- GaAlIn2P2Sb2 in Cm, monoclinic, under biaxial strain of -2.4% in the (010) plane, other dimensions fixed: PET-MAD-S 1.6 (machine-learned potential) (remark: without LO-TO splitting) maximum zone-center phonon frequency (no LO-TO splitting) 392 cm-1
- HfTiGe2 in R-3m: PBEsol+DMFT calculated bandgap 0.00 eV
- K5AgO2Po in P4/mmm: DFT-r2SCAN formation energy per atom -1.10 eV/atom
- TiAl3-type Pd3V, biaxially strained by -2% in the (001) plane: optB88-vdW electronic density of states near the Fermi level (within about 0.2 eV) 0.829 states/eV per atom, mean carrier speed at the Fermi energy 3.146 10⁵ m/s, spin polarization near EF 27.91 %, largest local magnetic moment (spin contribution) 0.563 μ_B
- TiHf2S4Se2 in Cm, monoclinic: HSE06+D3(BJ) atomic volume 21.0 A^3/atom
- SnAl2MgO6 in R3, rhombohedral: r2SCAN+D3(BJ)-ATM (remark: doubtful: it includes the strain energy of another functional's geometry) formation energy per atom -2.82 eV/atom
- CaCl2 in P-3m1, trigonal: PET-OMat-S+D3(BJ) (machine-learned potential) atomic volume 27.4 A^3/atom [observed: CaCl2 (Pnnm): volume = 28.09 Å³/atom (diffraction)]
- TiTaSi in I4/mmm, tetragonal: optB88-vdW electronic density of states near the Fermi level (within about 0.2 eV) 0.608 states/eV per atom
- SrCr2Sb2 in P-3m1: HSE12s transverse sound velocity vt of the polycrystalline aggregate 2.001 km/s, elastic-constant Debye temperature TD 217.7 K
- PtCo3Fe2 in P4mm, tetragonal: GAM magnetic moment 1.99 μB/atom
- ZrLi2O3 in C2/c, monoclinic: PET-OMAD-S (machine-learned potential) average lattice thermal conductivity at room temperature 8.423 W/(m K), lattice thermal conductivity (κxx + κyy + κzz)/3 at room temperature with one isotope per element 8.567 W/(m K)
- Cd3Mg2Se5 in R3m, rhombohedral: DFT-HSE06 calculated bandgap 2.07 eV
- LiScBaSSe2 in Cmcm, orthorhombic, under biaxial strain of +2% in the (100) plane, other dimensions fixed: DFT-r2SCAN mean distance to the closest neighbouring atom 2.605 Å, shortest S–neighbor distance in the first coordination shell 2.376 Å, maximum distance from S to its first-shell neighbors 2.688 Å
- InZnTi4O2 in P-6m2, hexagonal, biaxially strained by +1.2% in the (10-10) plane: HISS electronic density of states near the Fermi level (within about 0.2 eV) 0.455 states/eV per atom, strain-induced change in total energy 4.054 meV/atom, mean in-plane normal stress in the tension-positive convention 3.883 GPa
- Cs2KRbPt2C4 in Cm: DFT-HSE06 calculated bandgap 1.91 eV
- TeO3 in R-3c, rhombohedral: PET-OMat-S (machine-learned potential) atomic volume 12.2 A^3/atom [observed: volume = 11.35 Å³/atom (diffraction)]
- Cu2Sb-type AlMnGe: DFT-HSE06 magnetic moment 1.19 μB/atom [observed: saturation moment per atom = 0.567 μB (Cu2Sb type)]
- β-WB in Cmcm, orthorhombic: optB88-vdW (remark: without LO-TO splitting) maximum zone-center phonon frequency (no LO-TO splitting) 622 cm-1
- Cs2AcLaSeS3 in Pm: DFT-r2SCAN lowest zone-center optical phonon frequency (negative if imaginary) 43.53 cm-1, ε∞ (isotropic average) 4.350, static refractive index n(0) averaged over directions 2.086
- PbHgBe2Te4 in P3m1: PET-MAD-S 1.6 (machine-learned potential) atomic volume 30.4 A^3/atom
- WV2C2 in R3m, rhombohedral: rVV10 electronic density of states near the Fermi level (within about 0.2 eV) 0.680 states/eV per atom
- Al2CdSeTe3 in P1, triclinic: DFT-PBEsol low-frequency dielectric constant 10.6
- NbSrO3 in P4/mbm, tetragonal: mBEEF (remark: doubtful: it includes the strain energy of another functional's geometry) energy difference ΔE with respect to the I4/mcm phase -3.85 meV/atom
- Zn2CdBe2S5 in R3m, rhombohedral: DFT-r2SCAN formation energy per atom -0.97 eV/atom
- Ba3MgO4 in P63/mmc: PBEsol+D3 reciprocal of the direction-averaged inverse hole effective mass 0.765 m₀
- Sc3Zn2Ga in P-3m1, -0.8% biaxial strain in the (0001) plane: DFT-r2SCAN atomic volume 18.3 A^3/atom
- CdZnBa4 in Cmmm, orthorhombic: DFT-r2SCAN (remark: without LO-TO splitting) maximum zone-center phonon frequency (no LO-TO splitting) 93 cm-1
- Ta2WMoN4 in P3m1: DFT (LDA) (remark: doubtful: it includes the strain energy of another functional's geometry) formation energy per atom -1.07 eV/atom
- ZnTe in P6_422, hexagonal, uniaxial [0001] strain of +0.75%: WC atomic volume 25.1 A^3/atom [observed: unstrained ZnTe (F-43m): volume = 28.08 Å³/atom (diffraction)]
- thortveitite (Sc2Si2O7) in C2/m, monoclinic, uniaxial ε_[001] = +1%, ε⊥ = 0: DFT-PBEsol low-frequency dielectric constant 10.6
- CdZnPb2As4 in I-4, on the lattice of CdZnPb2Sb4: DFT-PBEsol electronic density of states near the Fermi level (within about 0.2 eV) 0.165 states/eV per atom
- EuOH in R-3m, rhombohedral: DFT-HSE06 largest local magnetic moment (spin contribution) 5.984 μ_B